Computed values

B2 CoFe by DFT-r2SCAN => volume 11.4 Å³ per atom [measured: volume 11.66 Å³/atom (diffraction)]
AlAsIn3Sb3 (Pmm2, no. 25) by PET-OMAD-S (machine-learned potential) => volume 31.5 Å³ per atom
AgCZr2 (P63/mmc, no. 194) by DFT (LDA) => volume 16.3 Å³ per atom
C3Ge5Si8 (Pm, no. 6) by GFN1-xTB (tight binding) => volume 18.7 Å³ per atom
BeGeS3 (R3m, no. 160), -0.8% equibiaxial strain in (0001) by PET-MAD-S 1.6+D3(BJ) (machine-learned potential) => volume 18.9 Å³ per atom
CGe3Sn4 (P-43m, no. 215), uniaxial [111] strain of +1.2% by CHGNet 0.3.0 (machine-learned potential) => volume 25.6 Å³ per atom
AlNiRuTi (P4mm, no. 99) by PET-OMat-S (machine-learned potential) => volume 13.6 Å³ per atom
rock-salt YSe (Fm-3m), -1.2% biaxial strain in the (001) plane by DFT-r2SCAN => volume 23.4 Å³ per atom [measured: unstrained YSe (Fm-3m): volume 23.76 Å³/atom (diffraction)]
Co (Fmmm, no. 69) by DFT-PBE (remark: not the ground state) => volume 11.0 Å³ per atom [measured: Co (Fm-3m): volume 11.17 Å³/atom (diffraction)]
Nb3P4Ta (P1, no. 1), ordered Cm structure by PET-OMAD-S+D3(BJ) (machine-learned potential) => volume 15.0 Å³ per atom
WMo (Cmmm), -2.4% biaxial strain in the (001) plane by DFT-PBE => volume 15.6 Å³ per atom
Ba3HfO9Sn2 (P4/mmm, no. 123) by SevenNet-l3i5 (machine-learned potential) => volume 14.7 Å³ per atom
Cl6Cs2CuSc (P-3m1, no. 164) by PET-OMat-S (machine-learned potential) => volume 29.6 Å³ per atom
C2K2Pt (P-3m1, no. 164) by DFT-PBE => volume 24.3 Å³ per atom
Hf2N8Si3Zr (P1, no. 1), -2% equibiaxial strain in (010) by MACE-MPA-0+D3(BJ) (machine-learned potential) => volume 11.1 Å³ per atom
pre-perovskite O3PbTi (I4/m, no. 87) by DFT-PBE => volume 15.3 Å³ per atom [measured: volume 14.65 Å³/atom (293 K, diffraction)]
CdHg2S4Zn (Amm2, no. 38), +3% equibiaxial strain in (100) by Stillinger-Weber (force field) => volume 24.5 Å³ per atom
O8TiZr3 (I-42m, no. 121), +1% equibiaxial strain in (001) by PET-OMat-S (machine-learned potential) => volume 11.5 Å³ per atom
FLi (Fm-3m, no. 225), uniaxial [001] strain of -0.5% by PBEsol+D3 => volume 7.8 Å³ per atom [measured: unstrained FLi (Fm-3m): volume 8.17 Å³/atom (diffraction)]
HfO8Zr3 (I-42m, no. 121), uniaxial [001] strain of +1.5% by SevenNet-0+D3(BJ) (machine-learned potential) => volume 11.5 Å³ per atom
PtFe (Pm-3m) by EAM (force field) (remark: not the ground state) => volume 12.3 Å³ per atom [measured: PtFe (P4/mmm): volume 13.70 Å³/atom (diffraction)]
Ti4AlN3 (P63/mmc), +1% biaxial strain in the (0001) plane by GFN1-xTB (tight binding) => volume 10.4 Å³ per atom [measured: unstrained Ti4AlN3 (P63/mmc): volume 11.33 Å³/atom (diffraction)]
KSbS2 (C2/c) by DFT-r2SCAN => volume 29.8 Å³ per atom
cubic perovskite O3PbSn by DFT-PBEsol => volume 13.5 Å³ per atom [measured: O3PbSn (Fd-3m): volume 15.39 Å³/atom (diffraction)]
HfTi3Si2Ge2 (Pm), -2.25% biaxial strain in the (001) plane by PET-OMAD-S (machine-learned potential) => volume 15.3 Å³ per atom
MgVPCl (P4/mmm) by DFT-PBE => volume 17.7 Å³ per atom
Au2Sc (I4/mmm, no. 139) by DFT-r2SCAN => volume 18.4 Å³ per atom
zinc-blende ScN (F-43m) by LAK => volume 14.9 Å³ per atom [measured: ScN (Fm-3m): volume 10.94 Å³/atom (diffraction)]
Ni2P2S3Se3 (R3, no. 146) by rev-vdW-DF2 => volume 19.5 Å³ per atom
BGaN3Sc (P3m1, no. 156) by SevenNet-l3i5 (machine-learned potential) => volume 10.8 Å³ per atom
Re5Ni (Cmmm), at 7.5 GPa by DFT-PBE => volume 14.0 Å³ per atom
L11 CoPt by DFT-PBEsol => volume 13.0 Å³ per atom [measured: CoPt (P4/mmm): volume 13.34 Å³/atom (diffraction)]